r2SCAN run on SrCuH (Cmcm) finished: magnetic moment per atom = 0.00 μB per atom
r2SCAN run on TeO2 (P2_1/c) finished: V/N = 16.1 Å3/atom; vs observed: TeO2 (P41212): volume 14.70 Å³/atom (diffraction)
r2SCAN run on Y2Ti2O7 (P2_1) finished: magnetic moment per atom = 0.00 μB per atom
evGW0 run on NaCaSb (Pnma) finished: calculated bandgap energy = 2.37 eV
r2SCAN run on ScCrB4 (Cmmm) finished: V/N = 9.0 Å3/atom
r2SCAN run on TiRh3H (Pm-3m) finished: formation energy from the elements = -0.57 eV atom⁻¹
HSE06 run on LiRaCl3 (P4/mbm) finished: calculated bandgap energy = 6.03 eV
HSE06 run on TlHgBr3 (Pnma) finished: calculated minimum direct band gap = 2.92 eV
r2SCAN run on InTiTaO6 (P21/c) finished: static k value = 24.8
r2SCAN run on PaRhPb (F-43m) finished: V/N = 24.2 Å3/atom
vdW-DF-cx run on ScIn3Br6 (R-3) finished: formation energy from the elements = -1.06 eV atom⁻¹
a learned potential, on a structure that the potential relaxed and DFT didn't run on Y2WO6 (Pca2_1) finished: equilibrium volume V_0 from ML force field relaxation only (no DFT relaxation) = 13.00 Å3/atom, formation energy from a machine-learning potential on its own relaxed structure without DFT relaxation = -3.292 eV atom⁻¹, MLIP energy above competing phases (MLIP-relaxed structure, no DFT relaxation) = 62 meV per atom; vs observed: Y2WO6 (P2/c): formation enthalpy -2929 kJ/mol; Y2WO6 (P212121): volume 13.01 Å³/atom (diffraction)
r²SCAN+rVV10 run on Sr2ZnGeN (P2_1/m) finished: V/N = 22.9 Å3/atom
r2SCAN run on Pb2La2O7 (Fd-3m) finished: magnetic moment per atom = 0.00 μB per atom
PBEsol run on Mg2Ir5BeB2 (P4/mbm) finished: mean linear thermal expansion coefficient at room temperature (full QHA, PBEsol) = 8.2 10⁻⁶/K, PBEsol percentage of the other modes' thermal expansion cancelled at room temperature by phonons that stiffen on expansion = 0.0 %
PBEsol run on CaIrSb (F-43m) finished: incompressibility = 94 GPa
PBEsol, from the optical spectrum run on SrNiCuGe (R3m), wavelength: 633, thickness: 10 finished: ω_p,intra = 4.91 eV
PBEsol with the coupling to phonons run on AgCu2AsTe4 (I-42m) finished: Sommerfeld coefficient = 5.38 mJ/(mol K²)
r²SCAN+rVV10 run on MgMnGe (P4/nmm) finished: V/N = 17.3 Å3/atom; vs observed: volume 17.21 Å³/atom (diffraction)
r2SCAN run on GaGeO(BO3) (Pnma) finished: magnetic moment per atom = 0.00 μB per atom
HSE06 run on RbK2AsO4 (I-42m) finished: calculated minimum direct band gap = 5.26 eV
HSE06 run on CuC4N3 (Ima2) finished: calculated minimum direct band gap = 4.07 eV
r2SCAN run on Sr2MgWN4 (I-4) finished: calculated bandgap energy = 3.08 eV
HSE06 run on Ac2Te3Cl (P2_1/c) finished: calculated minimum direct band gap = 1.28 eV